Computed values

B3NPAs (P3m1) by PET-OMAD-S (machine-learned potential) (remark: without LO-TO splitting) -> highest-frequency Γ mode without LO–TO splitting 954 cm⁻¹
cubic perovskite CaNbO3 (Pm-3m) by SevenNet-0 (machine-learned potential) (remark: without LO-TO splitting) -> highest-frequency Γ mode without LO–TO splitting 611 cm⁻¹
TiTaRuCu (F-43m, cubic), pressurized to 6 GPa by r2SCAN (remark: without LO-TO splitting) -> highest-frequency Γ mode without LO–TO splitting 244 cm⁻¹
ordered Cd₀.₅Hg₀.₅Br₂ (P-4m2, tetragonal) by PBE+D3(BJ) (remark: without LO-TO splitting) -> highest-frequency Γ mode without LO–TO splitting 189 cm⁻¹
cubic calcium titanium trioxide by r2SCAN (remark: without LO-TO splitting) -> highest-frequency Γ mode without LO–TO splitting 589 cm⁻¹
LiO (P42/mmc), on the lattice of AgO by MACE-MPA-0 (machine-learned potential) (remark: without LO-TO splitting) -> highest-frequency Γ mode without LO–TO splitting 309 cm⁻¹ [expt.: unstrained LiO (P63/mmc): highest zone-centre phonon = 790 cm⁻¹ (powder, Raman)]
HfTiO4 (I41/amd), on the lattice of HfSiO4 by PBE (remark: without LO-TO splitting) -> highest-frequency Γ mode without LO–TO splitting 1036 cm⁻¹
GaAl₂Sb₃ (Imm2, orthorhombic), uniaxial [010] strain of +1.5% by PBEsol (remark: without LO-TO splitting) -> highest-frequency Γ mode without LO–TO splitting 310 cm⁻¹
ordered Sn₁.₅Ge₁.₅N₄ (R-3m, rhombohedral) by PET-OMAD-S (machine-learned potential) (remark: without LO-TO splitting) -> highest-frequency Γ mode without LO–TO splitting 748 cm⁻¹
ordered Ge₀.₃₇₅Si₀.₆₂₅ (Amm2, orthorhombic), (100) in-plane biaxial strain of -1% by PBEsol (remark: without LO-TO splitting) -> highest-frequency Γ mode without LO–TO splitting 496 cm⁻¹
LuIn₂Si (P4/mmm, tetragonal) by PET-MAD-S 1.6 (machine-learned potential) (remark: without LO-TO splitting) -> highest-frequency Γ mode without LO–TO splitting 176 cm⁻¹
CuZnO₂ (P3m1, trigonal) by MACE-MPA-0 (machine-learned potential) (remark: without LO-TO splitting) -> highest-frequency Γ mode without LO–TO splitting 441 cm⁻¹
ZnHgSeTe (R3m, rhombohedral) by PBE (remark: without LO-TO splitting) -> highest-frequency Γ mode without LO–TO splitting 163 cm⁻¹
stannous sulfide, two-dimensional crystal by PET-OMat-S (machine-learned potential) (remark: without LO-TO splitting) -> highest-frequency Γ mode without LO–TO splitting 294 cm⁻¹
HfRe₂ (P6₃/mmc, hexagonal) by SevenNet-l3i5 (machine-learned potential) (remark: without LO-TO splitting) -> highest-frequency Γ mode without LO–TO splitting 271 cm⁻¹
ordered PbS₀.₅Se₀.₅ (P4/nmm, tetragonal) by LDA (remark: without LO-TO splitting) -> highest-frequency Γ mode without LO–TO splitting 188 cm⁻¹
GaAlSb2 (P3m1), +2% biaxial strain in the (11-20) plane, other dimensions held by PBEsol (remark: without LO-TO splitting) -> highest-frequency Γ mode without LO–TO splitting 298 cm⁻¹
1T-platinum(IV) selenide (P-3m1, trigonal) by PBE+D3(BJ) (remark: without LO-TO splitting) -> highest-frequency Γ mode without LO–TO splitting 217 cm⁻¹
ordered RuGe₀.₂Si₀.₈ (R-3m, rhombohedral) by SevenNet-l3i5 (machine-learned potential) (remark: without LO-TO splitting) -> highest-frequency Γ mode without LO–TO splitting 309 cm⁻¹
ordered Ca₀.₅Sr₀.₅O₂ (I422, tetragonal), uniaxial [001] strain of +3% by vdW-DF2 (remark: without LO-TO splitting) -> highest-frequency Γ mode without LO–TO splitting 727 cm⁻¹
PbSnSeTe (R3m, rhombohedral) by PBE (remark: without LO-TO splitting) -> highest-frequency Γ mode without LO–TO splitting 118 cm⁻¹
Sr₂NbSnO₆ (P4/mmm, tetragonal) by CHGNet 0.3.0 (machine-learned potential) (remark: without LO-TO splitting) -> highest-frequency Γ mode without LO–TO splitting 672 cm⁻¹
ScInN2 (P4/mmm), +3% uniaxial strain along [001] by PBEsol (remark: without LO-TO splitting) -> highest-frequency Γ mode without LO–TO splitting 459 cm⁻¹
Mg₂ZnSe₂Te (Immm, orthorhombic) by PET-OMat-S (machine-learned potential) (remark: without LO-TO splitting) -> highest-frequency Γ mode without LO–TO splitting 216 cm⁻¹